Computed values

orthorhombic intermetallic WMo2 (Fmmm, orthorhombic), -1% uniaxial strain parallel to [001] by EAM (force field) -> volume 16 A^3/atom
NiCu2O4 (I41/a) by r²SCAN -> density of electronic states g(E) within roughly 0.4 eV on either side of the Fermi level 0.489 states/eV per atom
rhombohedral niobium zirconium carbide (NbZrC2) (R-3m, rhombohedral) by SevenNet-l3i5 (machine-learned potential) -> volume 12 A^3/atom
orthorhombic intermetallic MnFeCo3Ni3 (Pmm2, orthorhombic) by PET-OMat-S (machine-learned potential) -> isotropic shear modulus μ (Hill approximation) 79.77 GPa, Young's modulus (Voigt–Reuss–Hill average) 207.1 GPa
orthorhombic yttrium nickel silicide (YNiSi3) (Cmmm, orthorhombic) by PBE -> net magnetic moment μ 0.0 Bohr magnetons per atom
orthorhombic GeSi2S6 (C222, orthorhombic) by PBEsol -> lowest optical-branch frequency at the BZ center (negative for an imaginary mode) -57.92 cm^-1
chalcopyrite CuGaSe2 (I-42d, tetragonal), P = 2 GPa by HSE06 -> calculated lowest direct band-gap energy E_dir 1.279 eV [measured: CuGaSe2 (chalcopyrite, I-42d) at ambient pressure: band gap = 1.67 eV]
tetragonal HfSiO4 (P-4m2, tetragonal) by SevenNet-l3i5 (machine-learned potential) (remark: without LO-TO splitting) -> highest Γ-point phonon frequency 774 cm^-1 [measured: HfSiO4 (I41/amd): highest zone-centre phonon = 1018 cm⁻¹ (Raman spectroscopy)]
L12 Pt3Ag, +1.5% biaxial strain parallel to (110) by r²SCAN -> density of electronic states g(E) within roughly 0.2 eV on either side of the Fermi level 0.871 states/eV per atom, energy relative to the unstrained structure 6.950 meV per atom, ⟨σ_∥⟩ (tension positive) 4.737 GPa
orthorhombic tantalum oxide (Ta2O5) (Cmmm, orthorhombic), +1% biaxial strain parallel to (100) by HSE06@PBE -> calculated E_gap 3.9 eV [measured: unstrained Ta2O5 (phase not stated): band gap = 4.0 eV (approximate)]
trigonal hafnium tin platinum selenide (HfSnPtSe6) (P3m1, trigonal) by SevenNet-0+D3(BJ) (machine-learned potential) -> lowest optical-branch frequency at the BZ center (negative for an imaginary mode) 13.71 cm^-1
monoclinic GdAgGe2O6 (C2/c, monoclinic) by PBE+U -> volume 15 A^3/atom
trigonal silver tin lead oxide (Ag5SnPbO6) (P312, trigonal) by PBE -> density of electronic states g(E) within roughly 0.4 eV on either side of the Fermi level 0.126 states/eV per atom
cubic cesium rubidium oxide (CsRbO) (F-43m, cubic) by PBEsol -> m_e* 0.33 m_e
monoclinic Hf6CN3 (Pm, monoclinic), +0.75% biaxial strain parallel to (100) by r²SCAN (remark: doubtful) -> energy relative to the unstrained structure 2.342 meV per atom
rhombohedral intermetallic Mg4Ni5Ga6 (R3m, rhombohedral) by PBE -> lattice constant a 4.111 angstrom, c 50.84 angstrom
MgScLuGe2 (Cmmm) by SevenNet-l3i5 (machine-learned potential) -> incompressibility 76 GPa
IrCu2Al3 (Cmmm), +3.6% biaxial strain in the (001) plane, other dimensions held by r²SCAN -> calculated E_gap 0.0 eV
monoclinic Ge2COS (Cc, monoclinic), -0.75% biaxial strain parallel to (001) by PBE -> calculated E_gap 1.6 eV
rhombohedral calcium indium zirconium oxide (CaIn2ZrO6) (R32, rhombohedral) by r²SCAN -> calculated lowest direct band-gap energy E_dir 3.543 eV
tetragonal LiBGeO4 (I-4, tetragonal), strained +1.5% in shear between [110] and [001] by PBE -> lowest optical-branch frequency at the BZ center (negative for an imaginary mode) 230.8 cm^-1, average ε_∞ 3.031, directionally averaged long-wavelength refractive index 1.741 [measured: unstrained LiBGeO4 (I-4): refractive index = 1.6857 (at 589 nm, middle principal value)]
cubic manganese cadmium oxide (MnCd3O4) (Pm-3m, cubic) by r²SCAN (remark: not the ground state; doubtful: it includes the strain energy of another functional's geometry) -> heat of formation -1.4 eV/atom
cubic mercury cadmium telluride (HgCdTe2) (F-43m, cubic) by PBE -> heat of formation -0.3 eV/atom
trigonal Li2PbMgP2O8 (P-3, trigonal), -1.6% uniaxial strain parallel to [11-20] by PBE (remark: doubtful) -> hole effective mass (harmonic mean over directions) 4.079 m_e
rhombohedral intermetallic Ni3Au3Sn2 (R-3m, rhombohedral), biaxially strained by +3% in the (10-10) plane, cell otherwise fixed by PBEsol -> calculated E_gap 0.0 eV
cubic SrTiO3, biaxially strained by +4.5% in the (001) plane, cell otherwise fixed by PBE -> lowest optical-branch frequency at the BZ center (negative for an imaginary mode) -310.9 cm^-1, average ε_∞ 6.513 [measured: unstrained SrTiO3 (Pm-3m): electronic permittivity = 6.1 (refractive index squared)]
HfTi3N4 (P4/mmm), +3% biaxial strain in the (100) plane by PBEsol -> density of electronic states g(E) within roughly 0.2 eV on either side of the Fermi level 0.430 states/eV per atom
tetragonal silver gold oxide (AgAuO) (P4/mmm, tetragonal) by PBEsol (remark: without LO-TO splitting) -> highest Γ-point phonon frequency 451 cm^-1
trigonal SiGe (P-3m1, trigonal) by PW91 -> volume 22 A^3/atom
monoclinic HfSn2SiO8 (P2/m, monoclinic) by PBEsol -> Sn-site bond length averaged over the 6 nearest neighbours 2.060 angstrom
monoclinic Na2Ni3P2Cl2 (C2/c, monoclinic) by PET-OMat-S (machine-learned potential) (remark: without LO-TO splitting) -> highest Γ-point phonon frequency 424 cm^-1
tetragonal lanthanum lutetium aluminum oxide (LaLuAl2O6) (I-42m, tetragonal) by r²SCAN -> m_e* 0.67 m_e